DFT results

We ran GGA-PBEsol on PdRuSn8 in I-4c2 and found that its calculated band gap is 0.00 eV. When BiGa4Sb3 in Cm (Cm configuration, 46% heteroatomic pairs) is calculated with GGA-PBEsol, the density is 6.049 g/cm³, the mean distance to the nearest neighbour is 2.656 Å, the lattice constant a is 14.32 Å, the lattice constant b is 8.691 Å, the lattice constant c is 10.39 Å and the β of the conventional cell is 133.5 °. When S3SeZr2 in P3m1 is calculated with r2SCAN+rVV10, the mean electron mass is 0.66 electron masses. We ran GGA-PBE on O2PbSeTi in P4/mmm (remark: without LO-TO splitting) and found that its top optical phonon is 356 cm⁻¹. We ran PBE+U on K2NaFeF6 in Fm-3m and found that its largest spin moment on one atom is 4.420 μB. We ran r²SCAN on Pt4SiGe5 in Imm2 (on the lattice of Sn4SiGe5) (remark: doubtful: a control may not isolate what it is meant to, or may not be quite as described) and found that its mean distance to the nearest neighbour is 2.413 Å and its mean distance from the Pt site to its 4 nearest neighbours is 2.439 Å. We ran GGA-PBEsol on ReS4Zr in P-6m2 (remark: doubtful) and found that its net moment is 0.00 μB per atom. When Bi2Co3Cu3In2 in Pmm2 is calculated with PET-OMat-S (machine-learned potential) (remark: without LO-TO splitting), the top optical phonon is 254 cm⁻¹. When GaIn2P3 in I-4m2 (using the In2GaAs3 cell parameters) is calculated with PET-OMat-S+D3(BJ) (machine-learned potential), the Poisson's ratio (Hill average) is 0.153, the longitudinal speed of sound in a polycrystal is 4.452 km/s, the transverse speed of sound in a polycrystal is 2.850 km/s and the elastic Debye temperature is 312.1 K. When copper aluminum oxide in R-3m (using the CuCrO2 cell parameters) is calculated with GGA-PBE, the mean electron mass is 0.61 electron masses. We ran DFT-LDA on In4PAs3 in P3m1 and found that its volume is 26.6 Å³ per atom. We ran GGA-PBE on As6BIn3Y2 in Cm and found that its density is 5.066 g/cm³, its mean distance to the nearest neighbour is 2.512 Å, its lattice constant a is 15.10 Å, its lattice constant b is 4.240 Å, its lattice constant c is 10.14 Å and its β of the conventional cell is 97.27 °. We ran GGA-PBE on cubic BaZrO3 in Pm-3m (-2.25% biaxial strain in the (001) plane, other dimensions held) (remark: without LO-TO splitting) and found that its top optical phonon is 546 cm⁻¹. Experiment gives unstrained BaZrO3 (cubic perovskite, Pm-3m) a highest zone-centre phonon of 516 cm⁻¹ (single crystal, infrared reflectivity with Kramers-Kronig analysis). We ran r²SCAN on InGaS3 in R32 and found that its volume is 20.2 Å³ per atom. We ran r²SCAN on hafnium silicate in F-43m and found that its volume is 23.2 Å³ per atom. When HfSiO4 (I41/amd) is measured, the volume is 10.73 Å³/atom (diffraction). When In4Te2SeS in P3m1 is calculated with optB88-vdW, the volume is 33.0 Å³ per atom. When AlC2Ti3 MAX phase is calculated with PET-OMAD-S (machine-learned potential), the volume is 12.4 Å³ per atom. When HgSeTe2Zn2 in P3m1 ((0001) in-plane biaxial strain of -2.4%) is calculated with PBEsol0, the calculated smallest direct gap is 0.557 eV. We ran GGA-PBE on Al6CuRu2 in C2/m (10 GPa) and found that its lattice constant a is 8.814 Å, its lattice constant b is 3.119 Å, its lattice constant c is 9.334 Å, its density is 5.910 g/cm³, its mean distance to the nearest neighbour is 2.555 Å and its shortest distance from Ru to its first shell of neighbours is 2.555 Å. We ran GGA-PBE on gallium-I (2 GPa) and found that its density of states within about 0.2 eV of the Fermi level is 0.208 states/eV per atom and its mean Fermi velocity is 7.524 10⁵ m/s. We ran PET-MAD-S 1.6 (machine-learned potential) on CN4Ta2W3 in Amm2 (uniaxial [001] strain of +0.5%) and found that its volume is 10.5 Å³ per atom. When Al8CaY in Cmmm (uniaxial [010] strain of -1.2%) is calculated with DFT-LDA, the density of states within about 0.2 eV of the Fermi level is 0.517 states/eV per atom, the energy relative to the unstrained cell is 0.926 meV/atom and the uniaxial stress, positive in tension is -0.964 GPa. We ran r²SCAN on Ge5Si4Sn in Cm (uniaxial [001] strain of -1%) and found that its longest distance from Si to its first shell of neighbours is 2.423 Å and its mean transverse strain is 0.159 %. We ran PET-OMat-S (machine-learned potential) on O8TiV2Zr in C222 (uniaxial [100] strain of -1%) and found that its volume is 12.3 Å³ per atom. When Mo4S5SeTe2 in P3m1 ((0001) in-plane biaxial strain of -4.5%) is calculated with rev-vdW-DF2, the lattice constant a is 3.126 Å, the lattice constant c is 26.23 Å, the density is 6.570 g/cm³, the mean distance to the nearest neighbour is 2.455 Å, the shortest distance from Mo to its first shell of neighbours is 2.383 Å and the longest distance from Mo to its first shell of neighbours is 2.708 Å. We ran PBE+D3(BJ) on CdCl2-type nickel chloride in R-3m ((0001) in-plane biaxial strain of -1.5%) and found that its net moment is 0.67 μB per atom. We ran SevenNet-l3i5 (machine-learned potential) on Mg4O6SnZn in P2/m and found that its volume is 11.0 Å³ per atom. We ran DFT-LDA on Al2Ga2Ni7 in P-6m2 ((0001) plane strained biaxially by -3%, remaining dimensions unchanged) and found that its density of states within about 0.4 eV of the Fermi level is 0.568 states/eV per atom. We ran DFT-LDA on B1 niobium carbide and found that its elastic constant C44 is 175.0 GPa, its Poisson's ratio (Hill average) is 0.230, its longitudinal speed of sound in a polycrystal is 8.843 km/s, its transverse speed of sound in a polycrystal is 5.237 km/s and its elastic Debye temperature is 780.5 K. Experimentally, it has a C44 of 150 GPa (rock salt, single crystal), a Poisson's ratio of 0.22 (298 K) and a Debye temperature of 761 K (NaCl type, calorimetric). When Ba2InSe5Y in Cmc21 is calculated with DFT-LDA (remark: doubtful: it includes the strain energy of another functional's geometry), the energy of formation is -1.76 eV per atom. When cubic tin monophosphide is calculated with r²SCAN, the volume is 21.4 Å³ per atom. We ran PBE+D3(BJ) on Re4S5Se3 in Pm and found that its density of states within about 0.4 eV of the Fermi level is 0.300 states/eV per atom.